Calculated properties

Formula & Space group & Case & experimental value & Theory & Remark & Result \\
\hline
orthorhombic CO2 & #64 & - & CO2 (Pa-3): volume = 14.82 Å³/atom (150 K, diffraction) & BEEF-vdW & - & V/N 16.1 Å³ per atom \\
monoclinic KRuO3 & #14 & biaxially strained by +1% in the (001) plane, cell otherwise fixed & - & hybrid DFT (HSE06) & doubtful: two programs disagree under PBEsol & magnetic moment 0.20 Bohr magnetons per atom \\
trigonal Co6PtGe4 & #156 & +3% equibiaxial strain in (0001) & - & PET-OMat-S (machine-learned potential) & - & V/N 13.6 Å³ per atom \\
monoclinic Co2Sn3 & #12 & - & - & DFT (LDA) & - & electronic DOS in a window of about ±0.4 eV centered on the Fermi energy 0.701 states/eV per atom \\
rhombohedral Hf2NbCo9 & #166 & - & - & DFT (r2SCAN) & - & electronic DOS in a window of about ±0.4 eV centered on the Fermi energy 1.311 states/eV per atom \\
rhombohedral Pt2Cu4Al & #160 & fixed Ni2Cu4Al cell & - & hybrid DFT (HSE06) & - & calculated band gap 0.00 eV \\
MnSi & Pm-3m & - & MnSi (cubic, P213): density = 5.9 g/cm³ & DFT (r2SCAN) & - & unit-cell edge length a 2.766 Å; ρ_calc 6.514 g cm⁻³; average nearest-neighbor distance ⟨dNN⟩ 2.395 Å \\
thiourea (CH4N2S) & #62 & pressure: 4 GPa & - & SG4 & - & calculated band gap 3.02 eV \\